{"compound": "tetragonal ordered PbS0.5Se0.25Te0.25", "space_group": "No. 119", "method": "GGA-PBE", "energy of formation [eV/atom]": -0.48}
{"compound": "rhombohedral SnSi6Ge7", "space_group": "No. 146", "system": "+1.6% biaxial strain parallel to (0001)", "method": "GGA-PBEsol", "remark": "doubtful: the gap is so narrow that the bands may be inverted", "mean electron mass [m_e]": 0.13}
{"compound": "tetragonal Hg2ZnS2Se", "space_group": "No. 119", "method": "GGA-PBEsol", "volume [Å³/atom]": 24.2}
{"compound": "orthorhombic magnesium chromium molybdenum oxide Mg2CrMoO8", "space_group": "No. 38", "system": "uniaxial [100] strain of -1.5%", "method": "GGA-PBEsol", "volume [Å³/atom]": 12.5}
{"compound": "cubic silver vanadium oxide Ag3VO3", "space_group": "No. 217", "method": "PBE+U", "volume [Å³/atom]": 21.1}
{"compound": "monoclinic Ag2CO3", "system": "+3% biaxial strain parallel to (100)", "measured": "unstrained Ag2CO3 (P21/m): volume 12.57 Å³/atom (diffraction)", "method": "PET-OMAD-S+D3(BJ) (machine-learned potential)", "volume [Å³/atom]": 12.1}
{"compound": "MgZnO2", "space_group": "R3m", "system": "+1.6% biaxial strain in the (0001) plane", "method": "rigid-ion Morse (force field)", "energy relative to the unstrained cell [meV/atom]": 4.379, "mean in-plane stress, positive in tension [GPa]": 3.623}
{"compound": "hexagonal Mn-Mo compound Mn2Mo", "space_group": "No. 194", "method": "PET-OMat-S (machine-learned potential)", "lowest optical phonon at the zone centre (negative if imaginary) [cm⁻¹]": 101.9}